{"compound": "tetragonal barium tungsten oxide", "method": "PBE+D3", "a-axis lattice constant [angstrom]": 5.645, "c-axis length [angstrom]": 12.714, "lab value": "a = 5.614, c = 12.715 Å (tetragonal)"}
{"compound": "K4Nb2S11", "space_group": "Pca21", "method": "DFT-PBEsol", "a-axis lattice constant [angstrom]": 13.142, "unit-cell parameter b [angstrom]": 7.421, "c-axis length [angstrom]": 17.790, "lab value": "a = 13.107, b = 7.471, c = 17.966 Å (293 K, diffraction, on the paper's own axes)"}
{"compound": "ErBiW2O9", "space_group": "Pnma", "method": "revTPSS", "a-axis lattice constant [angstrom]": 32.033, "unit-cell parameter b [angstrom]": 5.636, "c-axis length [angstrom]": 3.939, "lab value": "a = 32.112, b = 5.64, c = 3.958 Å (293 K, diffraction, on the paper's own axes)"}
{"compound": "orthorhombic LuFeO3", "space_group": "Pnma", "method": "RPBE", "a-axis lattice constant [angstrom]": 5.635, "unit-cell parameter b [angstrom]": 7.748, "c-axis length [angstrom]": 5.268, "lab value": "a = 5.215, b = 5.554, c = 7.564 Å (orthorhombic perovskite, Pbnm setting, powder XRD, on the paper's own axes)"}
{"compound": "K2CuNbS4", "space_group": "Fddd", "method": "BLYP", "a-axis lattice constant [angstrom]": 5.680, "unit-cell parameter b [angstrom]": 13.809, "c-axis length [angstrom]": 24.141, "lab value": "a = 5.585, b = 13.132, c = 23.126 Å (diffraction, on the paper's own axes)"}
{"compound": "bismuth oxide iodate", "space_group": "Pca21", "method": "rVV10", "a-axis lattice constant [angstrom]": 5.712, "unit-cell parameter b [angstrom]": 11.162, "c-axis length [angstrom]": 5.792, "lab value": "a = 5.658, b = 11.039, c = 5.748 Å (296 K, diffraction, on the paper's own axes)"}
{"compound": "Sr2Si5N8", "space_group": "Pmn21", "method": "vdW-DF2", "a-axis lattice constant [angstrom]": 5.815, "unit-cell parameter b [angstrom]": 6.916, "c-axis length [angstrom]": 9.503}
{"compound": "argyrodite Ag8GeS6", "method": "HSE06+D3", "a-axis lattice constant [angstrom]": 14.967, "unit-cell parameter b [angstrom]": 7.348, "c-axis length [angstrom]": 10.432, "lab value": "a = 15.147, b = 7.47, c = 10.585 Å (298 K, powder XRD, on the paper's own axes)"}
{"compound": "LiZnN", "space_group": "F-43m", "method": "B3LYP", "a-axis lattice constant [angstrom]": 4.918, "lab value": "a = 4.88 Å (antifluorite type)"}
{"compound": "B20 rhenium monosilicide", "method": "vdW-DF-cx", "a-axis lattice constant [angstrom]": 4.772, "lab value": "a = 4.774 Å (FeSi type)"}
{"compound": "RbPb2Br5", "space_group": "I4/mcm", "method": "MS2", "a-axis lattice constant [angstrom]": 8.398, "c-axis length [angstrom]": 14.891, "lab value": "a = 8.445, c = 14.593 Å (tetragonal (NH4)Pb2Br5 type, 300 K, synchrotron X-ray powder diffraction)"}
{"compound": "dysprosium gallium garnet (DGG)", "method": "PBE+D3", "a-axis lattice constant [angstrom]": 12.331, "lab value": "a = 12.307 Å (garnet, 298 K)"}